Calculations on AsTe (Fm$\bar{3}$m) with r2SCAN+rVV10 yield a calculated band gap E$_g$ of 0.00 eV.

Calculations on the (131) surface of CaCoSi2 (Cmcm) (no spin) with r2SCAN yield a surface formation energy of 1.23 J/m^2.

Calculations on β-molybdenum digermanide (I4/mmm) with r2SCAN yield an atomic volume of 15.0 Å³ per atom. When MoGe2 (Pnma) is measured, the volume is 15.65 Å³/atom (diffraction).

Calculations on zirconium vanadium oxide (ZrVO$_4$) (P2/c) with r2SCAN+U yield a ΔH$_f$ of -3.15 eV per atom.

Calculations on LiGdMo2O8 (P2/c) with r2SCAN+U yield a modulus of rigidity (G) of 35 GPa and an elastic modulus (E) of 92 GPa.

Calculations on lanthanum silicide (La$_5$Si$_3$) (P6$_3$/mcm) with r2SCAN yield a ΔH$_f$ of -0.65 eV per atom.

Calculations on BiSbTeSe2 (R3m) with AFQMC on the volume (with the RPA's size correction) yield an AFQMC atomic volume of 29.43 Å³ per atom and a volume correction ΔV/V from AFQMC of -1.8 %.

Calculations on praseodymium europium telluride (PrEuTe$_2$) (R$\bar{3}$m) with r2SCAN+rVV10 (remark: 4f moments left out; the magnetic order is undecided) yield a net spin moment of 1.74 μ_B/atom.

With r2SCAN, we obtain for intermetallic MnGaAl$_2$ (I4/mmm) a ΔH$_f$ of -0.18 eV per atom.

Calculations on Te$_2$O$_5$ (ditellurium pentoxide) (P2$_1$) with r2SCAN yield a ρ of 5.58 g cm⁻³, a formation energy ΔE$_{cp}$ relative to the most competing phases of -7 meV per atom and a cohesive energy of 3.68 eV per atom. Experiment gives it a density of 5.69 g/cm³.

With HSE06, we obtain for Na$_6$(SO$_4$)$_2$ClF (Fm$\bar{3}$m) a calculated lowest direct bandgap of 6.72 eV.

With r2SCAN+rVV10, we obtain for Ba$_2$PBr (R$\bar{3}$m) a net spin moment of 0.00 μ_B/atom.

Calculations on FeB-type thorium monosilicide with PBEsol yield an atomic volume of 23.5 Å³ per atom. As measured, it has a volume of 24.08 Å³/atom (diffraction).

With a fit to the RPA's screening (on r2SCAN's bands), we obtain for SiBrCl$_2$ (P2$_1$/c) a range-separation parameter of 1.21 Å⁻¹.

Calculations on ordered TiGe$_{0.5}$Si$_{0.5}$ (P2$_1$/m) with r2SCAN yield a modulus of rigidity (G) of 91 GPa and an elastic modulus (E) of 227 GPa.

Calculations on strontium silver phosphide (SrAgP) (P6$_3$/mmc) with r2SCAN+rVV10 yield a modulus of rigidity (G) of 42 GPa and an elastic modulus (E) of 103 GPa.

Calculations on the (001) surface of CaFe2As2 (I4/mmm) with r2SCAN yield a work function φ of 1.77 eV. As measured, it has a work function of 2.7 eV (122-type iron arsenide, (001) face, photoemission spectroscopy).

Calculations on tetradymite Bi$_2$Te$_2$S with rev-vdW-DF2 yield a net spin moment of 0.00 μ_B/atom.

Calculations on intermetallic Y$_2$NiSn$_6$ (Amm2) with r2SCAN yield a modulus of rigidity (G) of 44 GPa and an elastic modulus (E) of 109 GPa.

Calculations on the (10$\bar{1}$1) surface of calcium gold arsenide (CaAuAs) (P6$_3$/mmc) with r2SCAN+rVV10 yield a surface formation energy of 0.88 J/m^2.

Calculations on the (10-1) surface of Ti4N (C2/m) with r2SCAN yield a surface formation energy of 2.10 J/m^2.

With derived from the RPA on the spins' coupling (on r2SCAN+U's orbitals), we obtain for manganese aluminum telluride (MnAl$_2$Te$_4$) (I$\bar{4}$2m) (remark: too small to rank the orders) an E$_{FM}$ − E$_{AFM}$ for the lowest antiparallel configuration (RPA) of 2 meV per magnetic atom.

With r2SCAN, we obtain for intermetallic Ti$_5$Sn (Cmmm) a ΔH$_f$ of -0.21 eV per atom.

With PBEsol+DMFT at 600 K with a fixed double counting, paramagnetic, we obtain for titanium indium nitride (Ti$_3$InN) (Pm$\bar{3}$m) a paramagnetic DMFT band gap of 0.0 eV, a DMFT quasiparticle mass enhancement m*/m$_b$ of 1.34, a DMFT Sommerfeld coefficient per mole of formula units of 14.8 mJ/(mol K²), a maximum instantaneous local moment along a single axis (DMFT) of 1.62 μ_B and a largest dynamically screened local magnetic moment along a single axis in the paramagnetic phase (DMFT) of 0.30 μ_B.